Simulation summary

According to PBE, AgCuNiSn (space group Pmm2) (-1.5% uniaxial strain along [001]) has a volume per atom of 15.5 Å3/atom.
At the PBEsol level, Li4Fe3CoO8 (space group R-3m) shows a volume per atom of 8.6 Å3/atom.
At the PBE level, Ti6AlSiC4 (space group P-6m2) (P = 8 GPa) shows a volume per atom of 11.9 Å3/atom.
At the PET-OMAD-S (machine-learned potential) level, TiTaW2N4 (space group P3m1) (at 1.5 GPa) shows a volume per atom of 11.9 Å3/atom.
According to PBEsol, wurtzite indium monophosphide ((0001) plane strained biaxially by -2%) has a volume per atom of 24.5 Å3/atom. Measurements on unstrained InP (F-43m) find a volume of 25.03 Å³/atom (diffraction).
At the PBEsol level, spinel-type Fe2AlO4 ((111) plane strained biaxially by +1.5%) shows a volume per atom of 10.2 Å3/atom.
At the SevenNet-0+D3(BJ) (machine-learned potential) level, Ga2TeSe (space group P-6m2) shows a volume per atom of 27.1 Å3/atom.
According to PBEsol, InGa3Al2Sb6 (space group Cm) has a volume per atom of 29.8 Å3/atom.
At the PBE level, gallium mononitride (GaN) (space group P-6m2) shows a volume per atom of 10.3 Å3/atom. In experiments on GaN (P63mc), the volume is 11.52 Å³/atom (diffraction).
At the PBEsol level, GeSi5N8 (space group Pm) (+1% uniaxial strain along [010]) shows a volume per atom of 10.8 Å3/atom.
According to PBE, L12 NiPt3 has a volume per atom of 14.6 Å3/atom.
According to SevenNet-l3i5 (machine-learned potential), L10 FeNi (space group P4/mmm) has a volume per atom of 11.3 Å3/atom. When FeNi (P4/mmm) is measured, the volume is 11.49 Å³/atom (diffraction).
At the PBE level, CrMn2BSi (space group I4/mcm) shows a volume per atom of 11.2 Å3/atom.
According to LDA, SnHfS2Se2 (space group P2/m) has a volume per atom of 22.6 Å3/atom.
At the PBEsol level, columbium carbide (NbC) (space group F-43m) shows a volume per atom of 13.8 Å3/atom. Experiment gives NbC (Fm-3m) a volume of 11.16 Å³/atom (diffraction).
At the PBEsol+D3 level, K6NCl3 (space group Fm-3m) shows a volume per atom of 33.2 Å3/atom.
At the r2SCAN level, SnSi7C8 (space group P3m1) shows a volume per atom of 11.0 Å3/atom.
At the LDA level, Cd4S3Se (space group P3m1) shows a volume per atom of 25.2 Å3/atom.
According to SevenNet-0 (machine-learned potential), YAgTi2O6 (space group Pmn2_1) has a volume per atom of 11.6 Å3/atom.
At the PBEsol level, C15 Laves phase BaRh2 (remark: doubtful) shows a volume per atom of 19.5 Å3/atom.
At the SevenNet-0 (machine-learned potential) level, cubic perovskite barium metatitanate (at 4 GPa, starting from the Pm-3m structure) shows a volume per atom of 12.8 Å3/atom. In the lab, BaTiO3 (Pm-3m) at ambient pressure shows a volume of 13.61 Å³/atom (diffraction).
At the PBE level, lanthanum manganese oxide (LaMnO3) (space group Pm-3m) (P = 2 GPa) shows a volume per atom of 11.7 Å3/atom. Experiment gives LaMnO3 (Pnma) at ambient pressure a volume of 12.24 Å³/atom (298 K, diffraction).
According to PET-MAD-S 1.6 (machine-learned potential), TiW3 (space group P2/m) (-1.5% uniaxial strain along [001]) has a volume per atom of 15.9 Å3/atom.
At the PBEsol level, gallium monophosphide (GaP) (space group R-3m) ((0001) plane strained biaxially by +3.6%) shows a volume per atom of 21.4 Å3/atom. Experiment gives unstrained GaP (F-43m) a volume of 20.24 Å³/atom (diffraction).